## C4Ta5Ti3 (#156), -1% uniaxial strain along [0001]
PW91 results
remark: doubtful: the average over energy may be far from the value at the Fermi level itself, and can even change the other way
density of states within about 0.4 eV of the Fermi level: 0.617 states/eV per atom

## ZrS2 (zirconium disulfide), two-dimensional structure, +0.75% biaxial strain in its plane
DFT (PBEsol) results
electron affinity: 5.30 eV

## Hg2S3Sn (#71)
PET-MAD-S 1.6 (machine-learned potential) results
volume: 22.0 Å³/atom

## rhombohedral antimony, +2.4% uniaxial strain along [0001], other dimensions held
DFT (PBE) results
mean distance to the nearest neighbour: 2.947 Å
shortest distance from Sb to its first shell of neighbours: 2.947 Å
longest distance from Sb to its first shell of neighbours: 2.947 Å

## O9Pb3SnTi2 (#123)
DFT (PBE) results
mean electron mass: 0.69 m_e

## V4NbC5 (I4/mmm)
PET-OMat-S (machine-learned potential) results
shear modulus (Hill average): 186.4 GPa
Young's modulus (Hill average): 455.9 GPa
elastic constant C11: 522.5 GPa
elastic constant C12: 183.4 GPa
elastic constant C13: 123.3 GPa
elastic constant C33: 563.6 GPa

## ordered Hf0.5Ti0.5N (#187)
DFT (PBE) results
remark: without LO-TO splitting
top optical phonon: 664 cm-1

## BaCaHf2O6 (#25)
DFT (PBE) results
calculated smallest direct gap: 3.954 eV

## AgAl4IrNi2 (#123)
revTPSS results
remark: doubtful: it includes the strain energy of another functional's geometry
energy of formation: -0.51 eV/atom

## Ba2NiO6Sb (#225)
PBE+U results
lattice constant a: 8.253 Å

## Ba2Bi2Te5 (#164)
optB88-vdW results
density of states within about 0.2 eV of the Fermi level: 1.135 states/eV per atom

## KLaSi4 (#47)
DFT (PBE) results
energy of formation: -0.21 eV/atom

## Ge3O9Sn2Zr (#164)
SevenNet-l3i5 (machine-learned potential) results
volume: 14.1 Å³/atom

## AgCaGe (#189)
r2SCAN meta-GGA results
volume: 21.4 Å³/atom

## defect chalcopyrite zinc gallium selenide, +2% biaxial strain in the (001) plane, other dimensions held
DFT (PBE) results
calculated band gap: 1.50 eV
expt.: unstrained ZnGa2Se4 (defect chalcopyrite, I-4): band gap = 2.2 eV (298 K, approximate)

## Ag3Ga3Sn2 (Pmm2)
PET-OMAD-S (machine-learned potential) results
volume: 19.5 Å³/atom

## O4TiV (#30)
DFT (PBEsol) results
volume: 9.9 Å³/atom

## L12 AuCu3
AM05 results
elastic constant C44: 94.34 GPa
Poisson's ratio (Hill average): 0.365
longitudinal speed of sound in a polycrystal: 4.360 km/s
transverse speed of sound in a polycrystal: 2.008 km/s
elastic Debye temperature: 288.1 K
expt.: C44 = 68 GPa (L1_2, single crystal, 298 K), Debye temperature = 284 K

## AgZn (#227)
r2SCAN meta-GGA results
calculated band gap: 0.00 eV
expt.: AgZn (phase not stated): band gap = 0 eV (metallic, no gap)

## Hf3O8V (#12)
WC results
net moment: 0.08 μB/atom

## KLi6BiO6 (R-3m), +1.5% uniaxial strain along [1-100]
GLLB-SC results
remark: doubtful
hole mass (harmonic mean over directions): 1.846 m_e

## Cl8Li6Mn (#225)
MACE-MPA-0 (machine-learned potential) results
lowest optical phonon at the zone centre (negative if imaginary): 96.97 cm⁻¹

## ZnTe (zinc telluride)
PBE0 results
calculated band gap: 2.61 eV
expt.: band gap = 2.39 eV (2 K)

## WMoRu2Co4 (Amm2)
DFT (PBEsol) results
lattice constant a: 4.139 Å
lattice constant b: 5.182 Å
lattice constant c: 8.979 Å
density: 12.38 g/cm³
mean distance to the nearest neighbour: 2.519 Å
shortest distance from Co to its first shell of neighbours: 2.508 Å

## CO2Ti2 (#119), -1.2% biaxial strain in the (110) plane
PBE+D3(BJ) results
volume: 12.4 Å³/atom

## ordered Sn0.2Si0.8C (#156), +1.5% biaxial strain in the (0001) plane
GFN1-xTB (tight binding) results
mean electron mass: 0.59 m_e

## SnC (tin carbide) (#156)
DFT (PBE) results
density: 6.602 g/cm³
mean distance to the nearest neighbour: 2.201 Å
lattice constant a: 3.595 Å
lattice constant c: 14.69 Å
mean distance from the Sn site to its 4 nearest neighbours: 2.202 Å

## TiSn2S3Se3 (P3m1), -2.4% uniaxial strain along [1-100], other dimensions held
PBE+D3(BJ) results
uniaxial stress, positive in tension: -3.008 GPa

## CaCl2 (calcium chloride), two-dimensional structure, +3% uniaxial strain in its plane, at right angles to a shortest lattice vector, other dimensions held
DFT-LDA results
remark: doubtful
hole mass (harmonic mean over directions): 3.118 m_e

## HfN (hafnium nitride) (#194)
DFT-LDA results
density of states within about 0.2 eV of the Fermi level: 0.263 states/eV per atom

## AlInO3 (#167)
vdW-DF-cx results
energy of formation: -2.52 eV/atom

## Ca2O9SrZr3 (#123)
DFT (PBEsol) results
remark: doubtful: it includes the strain energy of another functional's geometry
energy of formation: -3.25 eV/atom